Simulation summary

Within DFT-HSE06, In3NAsSb in No. 156 is found to have a computed E_gap of 0.00 eV.

Within PET-OMat-S (machine-learned potential), Ag2InGaTe4 in No. 82 (at 4 GPa) (remark: without LO-TO splitting) is found to have a highest-frequency Γ mode without LO–TO splitting of 209 1/cm.

Within DFT-r2SCAN, NbRuGe in No. 187 is found to have a formation energy from the elements of -0.42 eV/atom.

AuCuGa2Te2Se2 in No. 5 was studied in DFT (LDA), where its formation energy from the elements equals -0.17 eV/atom.

Within DFT-PBEsol, Sr6ZrO8 in No. 225 (+4.5% uniaxial strain along [111]) is found to have an elastic strain energy of 15.14 meV per atom and a σ_uniaxial (tensile > 0) of 6.441 GPa.

CsLiO in P4/nmm was studied in AK13 (remark: doubtful), where its orientationally averaged effective hole mass (harmonic average) equals 2.942 m0.

Sr2AlTaO6 in No. 123 was studied in DFT-HSE06, where its computed E_gap equals 2.41 eV.

Cs2TlCl3 in Immm was studied in DFT (LDA), where its average volume per atom equals 35.6 A^3/atom.

Within DFT-HSE06, LaMo2Si2C in P4/mmm (remark: doubtful: it includes the strain energy of another functional's geometry) is found to have a formation energy from the elements of -0.53 eV/atom.

Within DFT-r2SCAN, Mo4InB2P in No. 187 is found to have a formation energy from the elements of -0.33 eV/atom.

Within DFT-PBEsol, LaAgSi in No. 109 (-2.4% biaxial strain in the (001) plane) is found to have a softest optical mode frequency at q = 0 (negative if unstable) of 79.56 1/cm.

MgZrZn6 in No. 123 was studied in rSCAN, where its computed E_gap equals 0.00 eV.

PbZn3SeTe3 in Pmm2 was studied in DFT-r2SCAN, where its electron effective mass m* equals 0.26 m0.

MoWO6 in P4/n was studied in DFT-HSE06, where its average volume per atom equals 13.8 A^3/atom.

Within DFT-r2SCAN, B6AsP3Sb2 in P1 is found to have an orientationally averaged effective hole mass (harmonic average) of 0.253 m0, a maximum phonon frequency at Γ (simulation cell) of 773.7 1/cm and an alloy formation enthalpy from the Imm2 parent compounds B3As2Sb and B3P2Sb of 3.001 meV per atom.

Within DFT-r2SCAN, Nb2Si in No. 189 is found to have a near-Fermi-level density of states (DOS, window half-width ≈ 0.2 eV) of 0.900 states/eV per atom.

Within DFT-PBEsol, Ga2AlAs3 in P-3m1 (on the lattice of In2AlAs3) is found to have a near-Fermi-level density of states (DOS, window half-width ≈ 0.2 eV) of 0.585 states/eV per atom, a free-carrier plasma energy averaged over all directions of 6.691 eV, a Drude plasma frequency for light polarized in the basal plane of 6.684 eV, an intraband plasma frequency ω_p (E ∥ c) of 6.705 eV, a ρ_0λ averaged over transport directions of 9.186 10⁻¹⁶ Ω m² and a ρ_0λ within the basal plane of 9.149 10⁻¹⁶ Ω m².

Zr3TiS8 in R-3m was studied in DFT-r2SCAN, where its average volume per atom equals 22.9 A^3/atom.

alpha-NaFeO2 in No. 166 was studied in LAK (remark: not the ground state), where its net spin moment equals 1.25 μ_B/atom. Measurements on NaFeO2 (R-3m) find a saturation moment per atom of 1.25 μB (in a saturating field, pulsed-field magnetization to 25 T).

LaNi2B2C in No. 139 was studied in DFT (LDA), where its near-Fermi-level density of states (DOS, window half-width ≈ 0.2 eV) equals 0.368 states/eV per atom.

Within PET-OMat-S (machine-learned potential), ScPd2InGa2 in No. 164 is found to have an average volume per atom of 17.9 A^3/atom.

PdAuZn in No. 107 (+1.5% biaxial strain in the (001) plane) was studied in DFT-HSE06, where its computed E_gap equals 0.00 eV.

CuHg2AlS4 in I-42m was studied in PET-OMat-S+D3(BJ) (machine-learned potential), where its formation energy from the elements equals -0.52 eV/atom.

Within GFN1-xTB (tight binding), 2H-SiC (+4.5% shear strain between [11-20] and [1-100]) is found to have an elastic strain energy of 9.815 meV per atom and a σ_shear of 6.173 GPa.

Within r²SCAN+rVV10, PbBrI in No. 11 (+2% biaxial strain in the (100) plane, other dimensions held) (remark: without LO-TO splitting) is found to have a highest-frequency Γ mode without LO–TO splitting of 117 1/cm.

Ag2Pb2S3 in No. 12 was studied in DFT-HSE06, where its average volume per atom equals 25.6 A^3/atom.

MgZn2Se2Te in No. 8 was studied in DFT-HSE06, where its a equals 7.245 Å, its lattice parameter b equals 4.186 Å, its length of lattice vector c equals 10.40 Å, its crystal density equals 4.640 g/cm3, its mean nearest-neighbour distance equals 2.535 Å and its mean nearest-neighbour (NN) distance of zinc for a coordination number of 4 equals 2.538 Å.

Within DFT-r2SCAN, Na2GeBr2Cl2 in No. 65 is found to have an electron effective mass m* of 0.55 m0.

BaPdNiSi in No. 160 was studied in DFT-HSE06, where its near-Fermi-level density of states (DOS, window half-width ≈ 0.2 eV) equals 0.556 states/eV per atom and its average Fermi velocity equals 5.858 10⁵ m/s.

Within vdW-DF-cx, Ba2RuCuN in No. 123 is found to have an average volume per atom of 24.1 A^3/atom.

Within PET-MAD-S 1.6+D3(BJ) (machine-learned potential), RbCaH2F in No. 123 is found to have a formation energy from the elements of -1.60 eV/atom.

Within PET-OMat-S (machine-learned potential), Ir2Ga3 in No. 164 is found to have a softest optical mode frequency at q = 0 (negative if unstable) of 94.71 1/cm.